Simulation summary

Ag2HgGeS3Te in #8 was studied in HSE06, where its computed bandgap equals 0.86 eV.
Within HSE06, Mo3Rh in #223 (keeping the Nb3Rh lattice) is found to have a computed bandgap of 0.00 eV.
Within HSE12s, AlBAsSb in R3m is found to have a computed bandgap of 0.00 eV.
MgNbCuNi in F-43m was studied in HSE06, where its computed bandgap equals 0.00 eV.
Within LDA, CsMg4As3 in #123 is found to have a computed bandgap of 1.16 eV.
Within HSE06, Pb2SnCl6 in #166 (keeping the Pb2SnBr6 lattice) (remark: doubtful: a control may not isolate what it is meant to, or may not be quite as described) is found to have a computed bandgap of 3.11 eV.
Within MGGAC, Be2PbZnTe4 in #156 is found to have a computed bandgap of 0.69 eV.
Within HSE06, Li3Zn in #139 is found to have a computed bandgap of 0.00 eV.
Within DD-r²SCANH, Li4Sr3SnPbN6 in #8 is found to have a computed bandgap of 2.46 eV.
6H-SiC in P63mc (+3% biaxial strain in the (11-20) plane) was studied in GFN1-xTB (tight binding), where its computed bandgap equals 2.07 eV. As measured, unstrained SiC (6H, P63mc) has a band gap of 2.9 eV (300 K, indirect).
ZrGa2Al3 in P-4m2 was studied in HISS, where its computed bandgap equals 0.00 eV.
nickel cyanamide in #166 (under biaxial strain of -4.5% in the (0001) plane, other dimensions fixed) was studied in PBEsol+DMFT, where its computed bandgap equals 2.46 eV.
Within vdW-DF2, YGa2Ge2 in #164 is found to have a computed bandgap of 0.00 eV.
Within r2SCAN, CdIn2GeSbAs3 in #8 (-0.75% uniaxial strain parallel to [010]) (remark: doubtful: the gap is so narrow that the bands may be crossed or inverted) is found to have a computed bandgap of 0.03 eV.
In2SnGeTe4 in P2/m was studied in WC, where its computed bandgap equals 0.00 eV.
NaMoTl2F6 in #225 was studied in GW (G0W0@r²SCAN), where its computed bandgap equals 3.49 eV.
α-Sr2CrO4 in I4/mmm was studied in LDA+U, where its computed bandgap equals 0.00 eV. In the lab, Sr2CrO4 (I4/mmm) shows a band gap of 0.3 eV (film, in-plane optical conductivity).
Within WC, SrPbLaTaO6 in #8 (keeping the BaSrLaTaO6 lattice) is found to have a computed bandgap of 3.02 eV.
Within HSE06, Al4PAs2Sb in #160 (at a pressure of 3 GPa) is found to have a computed bandgap of 0.92 eV.
Within HSE06, LuNbS4 in #15 is found to have a computed bandgap of 0.87 eV.
La3FeSb in #99 was studied in HSE06, where its computed bandgap equals 0.00 eV.
mercury difluoride in #62 was studied in HSE06, where its computed bandgap equals 2.76 eV.
Within r2SCAN, InAl3P2Sb2 in #35 is found to have a computed bandgap of 0.87 eV.
Mg3IrNi2In3 in #189 was studied in optPBE-vdW, where its computed bandgap equals 0.00 eV.
Within HISS, B3N2As in P3m1 (at 2 GPa) is found to have a computed bandgap of 0.00 eV.
Ag2AlGaS3Te in #1 was studied in r2SCAN, where its computed bandgap equals 1.74 eV.
Within HSE06, In2AlGaAs2Sb2 in #6 (keeping the In2AlGaP2Sb2 lattice) is found to have a computed bandgap of 0.74 eV.
Within MS1, NaIrTe2 in #194 ((0001) in-plane biaxial strain of -1.5%) is found to have a computed bandgap of 0.60 eV.
niobium hemicarbide in #164 was studied in PBEsol, where its computed bandgap equals 0.00 eV. Measurements on NbC0.5 (alloy, orthorhombic) find a band gap of 0 eV (a metal, no gap).
Within LDA, potassium cyanide in #9 is found to have a computed bandgap of 5.14 eV.
TaMoIr10 in #12 was studied in HSE06, where its computed bandgap equals 0.00 eV.
Within HSE06, Fe2Rh6AlGa3 in #107 is found to have a computed bandgap of 0.00 eV.